Simulation summary

ZrTiN2 (C2/m, No. 12), -1.5% [001] uniaxial strain
functional: PET-MAD-S 1.6 (machine-learned potential)
strain energy per atom: 2.501 meV per atom
σ_uniaxial (tensile > 0): -4.976 GPa

Ta2O5 (Pbam, No. 55)
functional: GGA-PBEsol
static dielectric constant ε0: 12.5
measured: Ta2O5 (amorphous): static permittivity = 23

NiBi2SnO6 (R3, No. 146)
functional: PBEsol0
max. atomic spin moment ms: 1.717 μB

corundum-type Ga2O3, ε_biax = -1.2% in the (0001) plane
functional: r²SCAN
lattice parameter along the a axis: 4.926 angstrom
lattice constant c: 13.56 angstrom
mass density: 6.554 g/cm^3
average nearest-neighbour interatomic distance: 1.914 angstrom
distance from gallium to the closest atom in its first coordination shell: 1.914 angstrom
first-shell Ga bond distance (max.): 2.062 angstrom
measured: unstrained Ga2O3 (R-3c): a = 4.983, c = 13.433 Å; unstrained Ga2O3 (α, R-3c): density = 6.44 g/cm³ (X-ray density)

Ti2MoNbRu4 (Pmmm, No. 47), -3.6% (100) biaxial strain, out-of-plane dimension fixed
functional: PET-MAD-S 1.6 (machine-learned potential)
strain energy per atom: 54.18 meV per atom
mean in-plane stress (negative in compression): -17.13 GPa

SiGe5N8 (Pm, No. 6), +2.25% [010]/[001] shear strain
functional: PET-OMat-S (machine-learned potential)
strain energy per atom: 1.401 meV per atom
tangential stress: 1.620 GPa

ZrVPt2Si2 (Pmn21), spins ferromagnetic
functional: LDA
density of states within about 0.4 eV of the Fermi energy: 0.578 states/eV per atom
spin polarization near EF: 21.96 %
max. atomic spin moment ms: 0.898 μB

In3GaN3As (Pm, No. 6), -1.2% [100] uniaxial strain
functional: GGA-PBEsol
density of states within about 0.2 eV of the Fermi energy: 0.117 states/eV per atom
strain energy per atom: 1.368 meV per atom
σ_uniaxial (tensile > 0): -2.067 GPa